First-principles data

According to PBEsol, TiW3 [Pm-3n] has a density of states N(E) averaged over approximately EF ± 0.2 eV of 1.042 states/eV per atom.

According to r²SCAN, ZnIrCu2 [P4/mmm] has a density of states N(E) averaged over approximately EF ± 0.2 eV of 0.459 states/eV per atom and an average vF of 5.408 10⁵ m/s.

According to HSE06, Pt8Ti [I4/mmm] has a computed E_gap of 0.00 eV.

According to HISS, SnZnMg6 [Amm2] has a computed E_gap of 0.00 eV.

At the PBEsol level, Zr2TiSi2 [P4/mbm] (cell parameters taken from TiTa2Si2) shows a density of states N(E) averaged over approximately EF ± 0.2 eV of 0.872 states/eV per atom.

According to HSE06, FrPtH [Cmcm] has a me* of 0.45 m₀.

At the PBEsol level, CaIn2Ge2 [P-3m1] shows a ρλ figure of merit for basal-plane transport of 43.50 10⁻¹⁶ Ω m², a ρλ along the c-axis of 86.52 10⁻¹⁶ Ω m², a polycrystalline Poisson's ratio ν (Hill average) of 0.267, a longitudinal wave velocity of the polycrystalline aggregate of 3.917 km s⁻¹, a transverse elastic wave velocity in the polycrystal of 2.210 km s⁻¹ and a Debye temperature from elastic constants of 252.2 K.

At the PET-OMat-S (machine-learned potential) level, AlNiRuSc [F-43m] shows a G_Hill of 72.74 GPa, a polycrystalline Young's modulus (Hill) of 188.2 GPa, a C11 of 242.9 GPa, a C12 of 106.4 GPa, a C44 of 75.91 GPa and a polycrystalline Poisson's ratio ν (Hill average) of 0.293.

At the HSE06+D3(BJ) level, BSe [R-3m] (cell parameters taken from BS) (remark: doubtful: a control may not isolate what it is meant to, or may not be quite as described) shows a computed E_gap of 2.75 eV.

At the PET-OMAD-S (machine-learned potential) level, In4ZnMgO8 [F-43m] (uniaxial strain ε = -2.25% along [111]) shows a lattice thermal conductivity at room temperature, averaged over x, y and z of 15.86 W/mK, a κL perpendicular to c at room temperature of 16.22 W/mK, a lattice thermal conductivity κL along c at room temperature of 15.12 W/mK and a lattice thermal conductivity (κxx + κyy + κzz)/3 at room temperature with one isotope per element of 15.97 W/mK.

According to v2-sregTM, Sn2Zr6O [P-3m1] has a density of states N(E) averaged over approximately EF ± 0.2 eV of 0.859 states/eV per atom.

At the LDA level, Ga2AlSbAs2 [Cm] shows a me* of 0.05 m₀.

According to PBEsol, AlMn3Cr2 [P4/mmm] (-1.5% (001) biaxial strain) has a lowest ω_opt(Γ) (< 0 if imaginary) of 104.2 cm^-1.

According to r²SCAN, Cu2CaBaAsP [C2/m] has an average volume per atom of 21.5 Å³ per atom.

At the PBEsol0 level, ottemannite (Sn2S3) shows a computed E_gap of 1.97 eV. As measured, it has a band gap of 1.09 eV.

According to PBEsol, InMn2CuS4 [I-42m] has a bulk elastic modulus of 68 GPa.

According to HISS, Zn2NiCo3Sc6 [I4mm] has a computed E_gap of 0.00 eV.

At the HSEsol level, Cd3HgSTe3 [Amm2] shows a computed E_gap of 0.42 eV.

According to HSE06, CaInVF6 [P312] has a lattice parameter along the a axis of 5.726 Å, a crystal density of 3.202 g/cm³, an average nearest-neighbor distance of 2.082 Å, a distance from calcium to the closest atom in its first coordination shell of 2.268 Å and a longest Ca bond length in the first coordination shell of 2.268 Å.

According to PBEsol, ordered Cd0.5Hg0.5O [P6_3/mmc] has a formation enthalpy of -0.73 eV atom⁻¹.

According to r2SCAN0, ZnYAsO [R-3m] has a computed smallest direct gap of 2.413 eV. As measured, ZnYAsO (P4/nmm) has a band gap of 1.9 eV (optical).

According to r²SCAN, Cu9Au2Pd [P-3m1] has a lowest ω_opt(Γ) (< 0 if imaginary) of 71.05 cm^-1.

At the PBEsol level, Zr2Hf2CN3 [P4mm] (remark: without LO-TO splitting) shows an ω_max(Γ) of 580 cm^-1.

According to PBEsol, MoZrHf2N4 [Pmmm] (remark: without LO-TO splitting) has an ω_max(Γ) of 547 cm^-1.